First-principles data

* orthorhombic MgMnAlS4 [#74]: DFT-r2SCAN cell volume per atom 19 Å³ per atom
* orthorhombic Nd4O4Se3 [#38]: r²SCAN+rVV10 cell volume per atom 20 Å³ per atom; vs experiment: volume 19.66 Å³/atom (293 K, diffraction)
* orthorhombic Tl2CdTe2 [#72]: DFT-r2SCAN cell volume per atom 36 Å³ per atom
* α-Ga2O3 [#167]: DFT-HSE06 cell volume per atom 10 Å³ per atom; vs experiment: Ga2O3 (C2/m): volume 10.44 Å³/atom (273 K, diffraction)
* monoclinic MoPt15B16 [#8]: DFT-r2SCAN cell volume per atom 12 Å³ per atom
* cubic Ag3Sn2Ge3P6 [#217]: DFT-r2SCAN cell volume per atom 21 Å³ per atom; vs experiment: volume 20.26 Å³/atom (diffraction)
* trigonal WSeS [#164]: HSE06+D3 cell volume per atom 18 Å³ per atom
* orthorhombic Sr8PbCu7F32 [#71]: r²SCANh cell volume per atom 14 Å³ per atom